Computed values

We ran HSE06@PBE on a 2D sheet of Ga2TeSe [R3m] (2-layer-thick film) and found that its theoretical minimum direct band gap is 1.611 eV. When GaTe0.5Se0.5 (alloy, monoclinic, C2/m) is measured, the band gap is 1.8 eV (nanostructure, photoluminescence).
When Zn substituting for Co in Mo2Co2Ni [I4/mmm] (1 in 10) is calculated with GGA-PBEsol, the lattice constant a is 2.598 Å, the unit cell dimension c is 18.41 Å, the average of the 12 shortest interatomic distances from the doping site is 2.594 Å and the volume change per atom is 0.776 %.
We ran GGA-PBE on 2H-AuAlO2 [P63/mmc] and found that its ΔHf is -1.83 eV/atom.
When the As_S defect in alpha-Hg3S2Cl2 (on 1 of 8 sublattice sites) is calculated with HSE06 hybrid DFT, the theoretical energy separation between the highest filled and lowest empty states is 1.352 eV, the net spin magnetisation per cell is 1 μB and the largest atomic spin magnetic moment is 0.322 μB.
When PdNiGe2 [Pmn21] is calculated with GGA-PBE, the N(E) within ~0.2 eV of EF is 0.272 states/eV per atom.
We ran GGA-PBE on As substituting for S in a sheet of TaS2 (under +1% of biaxial strain in its plane, 1 in 24) and found that its lattice constant a is 3.373 Å, its thickness d from the bottommost to the topmost atom is 3.412 Å, its average of the 3 shortest interatomic distances from the doping site is 2.635 Å and its relative change in area per atom is 0.000 %.
When a 2D sheet of Bi2Sb4Se2Te7 is calculated with GGA-PBE (remark: doubtful), the electron affinity χ is 4.62 eV.
We ran optB88-vdW on the (10-11) surface of corundum-type In2O3 [R-3c] (9.2 Å film) and found that its electron affinity χ is 6.03 eV. Experimentally, In2O3 (Ia-3) has an electron affinity of 4.5 eV.
When AuInTe2 [P3m1] is calculated with GGA-PBEsol, the lattice constant a is 4.538 Å, the unit cell dimension c is 7.342 Å, the theoretical density is 7.190 g/cm3, the nearest-neighbor distance averaged over all atoms is 2.744 Å and the shortest interatomic distance d_min is 2.660 Å.
We ran revPBE on the (110) face of β-LiPb [Pm-3m] (slab thickness = 12.4 Å) and found that its theoretical band-gap energy is 0.00 eV.
We ran r2SCAN meta-GGA on Hf6ZrSnO16 [Amm2] and found that its effective mass of electrons is 1.09 m_0.
We ran rVV10 on SnS [Pnma] (remark: doubtful: it includes the strain energy of another functional's geometry) and found that its ΔHf is -0.58 eV/atom. Measurements on it find a formation enthalpy of -100 kJ/mol (298 K).
We ran MACE-MPA-0 (machine-learned potential) on the (11-20) face of LaErO3 [P3m1] (slab thickness = 3.8 Å) and found that its surface energy σ is 0.92 J m-2.
When the N_O defect (site 4 of 4) in GeSi3O8 [P2/m] (12.5% N-doped) is calculated with PBE0@PBE (remark: doubtful), the theoretical largest spacing between adjacent energy levels near the Fermi level is 3.312 eV.
When Sc2InCu3O6 [C2/m] is calculated with DFT-LDA, the mixing energy relative to ScCuO2 and InCuO2 in the R-3m structure is 25.16 meV atom⁻¹.
When the (110) face of zinc blende GaAs [F-43m] (slab thickness = 6.0 Å) is calculated with GGA-PBEsol, the IP is 5.03 eV. In the lab, it shows an ionisation energy of 5.47 eV (single crystal, (110) face, cleaved surface, photoelectric yield spectra).